{"formula": "Nb-Au compound Nb7Au", "sg": "P4/mmm", "xc": "optPBE-vdW", "remark": "without LO-TO splitting", "top zone-centre optical mode [cm^-1]": 233}
{"formula": "W", "sg": "Pm-3n", "experimental value": "W (Im-3m): transverse speed of sound = 2.873 km/s; W (Pm-3n): longitudinal speed of sound = 4.907 km/s (film, picosecond ultrasonics); W (bcc, Im-3m): Debye temperature = 310 K (298 K)", "xc": "r²SCAN", "speed of sound (longitudinal, polycrystalline) [km/s]": 5.217, "polycrystalline transverse sound velocity [km/s]": 2.789, "Debye temperature derived from elastic moduli [K]": 366.6}
{"formula": "Hf-V-Ga compound HfV2Ga4", "sg": "I4/mmm", "xc": "HSE06", "volume [Å³/atom]": 15.1}
{"formula": "CuPb2As3", "sg": "Cc", "xc": "GGA-PBEsol", "volume [Å³/atom]": 27.0}
{"formula": "Mg3AuGa3Ge2 (magnesium gold gallium germanide)", "sg": "P-62m", "xc": "r2SCAN+SOC", "calculated band-gap energy [eV]": 0.00}
{"formula": "Mg-Rh compound MgRh5", "sg": "P-62m", "xc": "r2SCAN+D3(BJ)", "volume [Å³/atom]": 13.9}
{"formula": "YRhNi", "sg": "Imma", "xc": "r²SCAN", "room-temperature resistivity [μΩ cm]": 28.9}
{"formula": "Zr-Mo compound Zr3Mo", "sg": "P4/nmm", "xc": "GGA-PBEsol", "remark": "doubtful", "average DOS within approximately ±0.2 eV of the Fermi level [states/eV per atom]": 1.484}